First-principles data

Task: estimate the DFT-HSE06 result for Ba2SeH2 (space group I4/mmm) (-0.5% biaxial strain in the (100) plane) (remark: without LO-TO splitting).
Answer: highest phonon wavenumber at q = 0 (without LO–TO splitting) 862 1/cm

Q: What does PET-OMat-S (machine-learned potential) give for Ti₄CoPd (space group Cmmm, orthorhombic) (remark: without LO-TO splitting)?
A: The highest phonon wavenumber at q = 0 (without LO–TO splitting) is 308 1/cm.

Task: estimate the DFT-r2SCAN result for rhombohedral BaTiO₃ (remark: without LO-TO splitting).
Answer: highest phonon wavenumber at q = 0 (without LO–TO splitting) 542 1/cm
When BaTiO3 (R3m) is measured, the highest zone-centre phonon is 522 cm⁻¹ (single crystal, Raman scattering).

Task: estimate the DFT-PBEsol result for HgZn₃S₂Te₂ (space group R3m, rhombohedral) (remark: without LO-TO splitting).
Answer: highest phonon wavenumber at q = 0 (without LO–TO splitting) 320 1/cm

Q: What does DFT-r2SCAN give for KAgZrF₆ (space group P312, trigonal) (at a pressure of 20 GPa) (remark: without LO-TO splitting)?
A: The highest phonon wavenumber at q = 0 (without LO–TO splitting) is 628 1/cm.

Task: estimate the rVV10 result for O1-NiO2 (space group P-3m1) (+1.6% uniaxial strain along [1-100], other dimensions held) (remark: doubtful: it relaxed to a cell whose proportions differ from the given one's by over 8%; without LO-TO splitting).
Answer: highest phonon wavenumber at q = 0 (without LO–TO splitting) 604 1/cm

Task: estimate the DFT-r2SCAN result for SbGa₃P₂As₂ (space group P3m1, trigonal) (at a pressure of 4 GPa) (remark: without LO-TO splitting).
Answer: highest phonon wavenumber at q = 0 (without LO–TO splitting) 379 1/cm

Q: What does GAM give for Co2TiAl (space group P4/mmm) (remark: without LO-TO splitting)?
A: The highest phonon wavenumber at q = 0 (without LO–TO splitting) is 372 1/cm.

Task: estimate the PET-OMat-S (machine-learned potential) result for Y₃CuZn₃Si₂ (space group P-62m, hexagonal) (remark: without LO-TO splitting).
Answer: highest phonon wavenumber at q = 0 (without LO–TO splitting) 301 1/cm

Task: estimate the DFT-PBEsol result for RbIn2TlSe4 (space group P-6m2) (remark: without LO-TO splitting).
Answer: highest phonon wavenumber at q = 0 (without LO–TO splitting) 201 1/cm

Task: estimate the DFT-PBEsol result for BeTe (space group P4₂/mnm, tetragonal) (remark: without LO-TO splitting).
Answer: highest phonon wavenumber at q = 0 (without LO–TO splitting) 510 1/cm
In experiments on BeTe (F-43m), the highest zone-centre phonon is 461 cm⁻¹ (film, Raman scattering).

Task: estimate the DFT-PBEsol result for Cr₂MoVN₄ (space group P3m1, trigonal) ((0001) in-plane biaxial strain of +2.4%, no out-of-plane cell relaxation) (remark: without LO-TO splitting).
Answer: highest phonon wavenumber at q = 0 (without LO–TO splitting) 602 1/cm

Task: estimate the SevenNet-l3i5 (machine-learned potential) result for Ti₂SiSb₃ (space group P-4m2, tetragonal) (remark: without LO-TO splitting).
Answer: highest phonon wavenumber at q = 0 (without LO–TO splitting) 252 1/cm

Task: estimate the DFT-PBEsol result for CsAgPo (space group P4/nmm, tetragonal) ((001) in-plane biaxial strain of +2%) (remark: without LO-TO splitting).
Answer: highest phonon wavenumber at q = 0 (without LO–TO splitting) 89 1/cm

Q: What does HISS give for Zr₂VMo₂ (space group R-3m, rhombohedral) (with the lattice vectors of Ti₂VMo₂) (remark: without LO-TO splitting)?
A: The highest phonon wavenumber at q = 0 (without LO–TO splitting) is 304 1/cm.

Task: estimate the PET-MAD-S 1.6 (machine-learned potential) result for Pt₃AuZn₄ (space group P4/mmm, tetragonal) (remark: without LO-TO splitting).
Answer: highest phonon wavenumber at q = 0 (without LO–TO splitting) 219 1/cm